Computed values

Formula, Symmetry, Theory, Result, measured
ZrSe4, P21/m, r2SCAN+rVV10, calculated density 5.16 g/cm^3; ΔE vs. competing phases 40 meV atom⁻¹; atomization energy per atom 4.31 eV per atom, -
FeNiAs2, P21/m, r2SCAN, average volume per atom 14 Å³ per atom, -
InBi, "Pnnm, no. 58", r2SCAN+rVV10, average volume per atom 36 Å³ per atom, InBi (P4/nmm): volume 29.88 Å³/atom (diffraction)
Ni4Pt3, "R-3m, no. 166", r2SCAN, bulk modulus B 225 GPa, -